SevenNet-0 (machine-learned potential) gives La3LuSc2O9 in P3m1 (-3% biaxial strain in the (0001) plane) a ΔE vs. the undeformed cell of 18.68 meV/atom and a mean in-plane stress (negative in compression) of -7.247 GPa.
DFT-PBEsol gives tetragonal Li2BaSiO4 (lithium barium orthosilicate) in I-42m, #121 a B_0 of 92 GPa.
PBEsol+D4 predicts that C3H3BrO2 in Cmc21 has an average volume per atom of 11.6 Å^3/atom. In experiments on it, the volume is 12.01 Å³/atom (100 K, diffraction).
DFT-PBEsol gives orthorhombic InCu5Sn2 in Pmm2, #25 a formation energy per atom of 0.06 eV/atom.
PET-OMAD-S+D3(BJ) (machine-learned potential) gives triclinic P2S7 in P-1, #2 a formation energy per atom of -0.26 eV/atom.
DFT-r2SCAN predicts that Ca3CoNb2O9 in P-3m1 has a crystal density of 4.587 g/cm3, an average nearest-neighbor distance of 2.110 Å, an a of 5.577 Å, a c-axis length of 6.840 Å and a mean bond length between the Co site and its 6 nearest neighbours of 1.986 Å.
DFT-PBEsol predicts that tetragonal GaSe (gallium(II) selenide) in I4/mmm, #139 has a formation energy per atom of -0.40 eV/atom. In experiments on GaSe (P-6m2), the formation enthalpy is -159 kJ/mol, or -0.824 eV/atom (298 K).
PET-OMat-S (machine-learned potential) gives trigonal Ti3VSi2N2 in P-3m1, #164 a c44 of 145.7 GPa, a polycrystalline Poisson's ratio ν (Hill average) of 0.265, a polycrystalline longitudinal sound velocity of 8.260 km s⁻¹, a S-wave velocity of the polycrystalline material of 4.673 km s⁻¹ and an elastic Debye temperature θ_D of 673.7 K.
PET-OMAD-S (machine-learned potential) predicts that monoclinic ordered Cd0.6Zn0.4Te in Cm, #8 (-1.6% biaxial strain parallel to (100)) has an average volume per atom of 31.1 Å^3/atom.
DFT-PBEsol predicts that PuSn in Fm-3m (remark: not the ground state) has a max. atomic spin moment m_s of 5.032 μB.
rev-vdW-DF2 predicts that wurtzite magnesium selenide in P6_3mc, #186 (uniaxially strained by -2.25% along [1-100]) has a calculated minimum direct energy gap of 2.618 eV. Experiment gives unstrained MgSe (zinc blende, F-43m) a band gap of 4.05 eV (300 K).
DFT-PBEsol predicts that Lu in P63/mmc (+0.75% uniaxial strain along [11-20]) (remark: without LO-TO splitting) has a highest optical phonon frequency at Γ of 127 cm⁻¹.
MACE-MPA-0+D3(BJ) (machine-learned potential) gives hexagonal ordered W0.25Mo0.75Se2 in P-6m2, #187 (under biaxial strain of -3% in the (0001) plane, other dimensions fixed) a ΔE vs. the undeformed cell of 27.88 meV/atom and a mean in-plane stress (negative in compression) of -7.805 GPa.
DFT-r2SCAN gives Zr3Ta4C7 in R3m (-4.5% biaxial strain in the (0001) plane, other dimensions held) a DOS near E_F (about ±0.4 eV) of 0.240 states/eV per atom, a ΔE vs. the undeformed cell of 117.3 meV/atom and a mean in-plane stress (negative in compression) of -38.56 GPa.
PET-OMat-S (machine-learned potential) predicts that tetragonal CrGeAl2 in I4/mmm, #139 has an isotropic shear modulus μ (Hill approximation) of 48.18 GPa, a VRH Young's modulus of 125.3 GPa, a highest phonon frequency at q = 0 for the cell used in the calculation of 368.6 cm⁻¹, a polycrystalline Poisson's ratio ν (Hill average) of 0.301, a polycrystalline longitudinal sound velocity of 5.788 km s⁻¹ and a S-wave velocity of the polycrystalline material of 3.088 km s⁻¹.
PET-OMat-S (machine-learned potential) predicts that trigonal Ru4PtNi in P3m1, #156 has an isotropic shear modulus μ (Hill approximation) of 119.9 GPa, a VRH Young's modulus of 312.8 GPa, a c11 of 454.1 GPa, a c12 of 183.0 GPa, a c13 of 167.3 GPa and a c33 of 460.1 GPa.
DFT-r2SCAN predicts that In3Ag2Co2Sb3 in P3m1 (-2.4% uniaxial strain along [1-100]) has an average volume per atom of 21.2 Å^3/atom.
PET-MAD-S 1.6 (machine-learned potential) gives PbSnSTe in P4/mmm a lowest ω_opt(Γ) (< 0 if imaginary) of -148.4 cm⁻¹.
DFT-PBEsol predicts that Au2Ag6P in Immm has a lowest ω_opt(Γ) (< 0 if imaginary) of 32.21 cm⁻¹.
HSE06+D3 predicts that hexagonal ordered BCl1.5I1.5 in P-6, #174 has an a of 7.132 Å, a c-axis length of 7.140 Å, a crystal density of 2.686 g/cm3, an average nearest-neighbor distance of 1.922 Å, a shortest Cl nearest-neighbour distance of 1.734 Å and a d_max from Cl to its first coordination shell of 1.734 Å.
PET-OMat-S (machine-learned potential) gives monoclinic Ba4Sr3MgGe4 in Pm, #6 an isotropic shear modulus μ (Hill approximation) of 15.09 GPa, a VRH Young's modulus of 37.77 GPa, a polycrystalline Poisson's ratio ν (Hill average) of 0.251, a polycrystalline longitudinal sound velocity of 3.199 km s⁻¹, a S-wave velocity of the polycrystalline material of 1.843 km s⁻¹ and an elastic Debye temperature θ_D of 186.1 K.
DFT-PBEsol predicts that cubic Ba2UCoO6 in Fm-3m, #225 (remark: doubtful) has a DOS near E_F (about ±0.2 eV) of 0.557 states/eV per atom and a spin polarization around the Fermi energy of -97.44 %.
OFR2 gives tetragonal FePt2Ga in I4/mmm, #139 (uniaxially strained by +1% along [001]) a DOS near E_F (about ±0.2 eV) of 0.403 states/eV per atom, an average band velocity magnitude at E_F of 5.451 10⁵ m/s, a spin polarization around the Fermi energy of -38.51 % and a max. atomic spin moment m_s of 2.989 μB.
DFT-r2SCAN gives tetragonal RuNi2Pt2Pd in I4mm, #107 a magnetic moment of 0.34 Bohr magnetons per atom.